Calculated properties

With r2SCAN+U, we obtain for Zn3VO5 (No. 4) (remark: the magnetic order is undecided) a highest magnetic moment on any atom of 0.75 Bohr magnetons, a magnetization of 0.10 T and an energy change from FM to the most stable non-FM ordering of 0.0 meV per magnetic atom.

Calculations on Sc3MgFeCo (No. 160) with r²SCAN yield a density ρ of 4.03 g/cm^3, an E_hull (compound itself excluded from the hull) of 219 meV/atom, an E_coh of 3.84 eV/atom and a density of states at the Fermi energy of 0.63 per eV per atom.

With r²SCAN, we obtain for V4MnFe3 (Im-3m) a ΔEf of -0.10 eV/atom.

With derived from G0W0@HSE06, we obtain for (NO2)2Zr4(NO3)(PO4)2(OH)F10 (P1) a G0W0 correction to the HSE06 band gap of 3.55 eV.

Calculations on Al2ZrN3 (Cmc21) with r²SCAN yield an atomic volume of 11.7 Å^3/atom.

With r²SCAN, we obtain for Mo3CrRh11Pt (No. 25) a ΔEf of -0.24 eV/atom.

Calculations on Ba2SmMgN3 (No. 11) with r²SCAN yield an atomic volume of 22.0 Å^3/atom.

With r²SCAN, we obtain for Ba5CuC2O2 (No. 12) (remark: the magnetic order is undecided) a highest magnetic moment on any atom of 0.05 Bohr magnetons, a magnetization of 0.01 T and an absolute value of the spin polarization at EF of 13 %.

With r2SCAN+rVV10, we obtain for Zr2SiSe6 (No. 11) an atomic volume of 25.7 Å^3/atom.

In experiments on ZrPt3 (P63/mmc), the formation enthalpy is -1.43 eV/atom (298 K). Calculations on L12 ZrPt3 (Pm-3m) with r²SCAN yield a ΔEf of -1.10 eV/atom.

Experiment gives RbFeO2 (Pbca) a volume of 16.86 Å³/atom (298 K, diffraction). With r²SCAN, we obtain for RbFeO2 (P-62c) an atomic volume of 21.3 Å^3/atom.

Calculations on SrV3NSe4 (No. 59) with HSE yield a calculated direct band gap of 1.04 eV and a density ρ of 5.19 g/cm^3.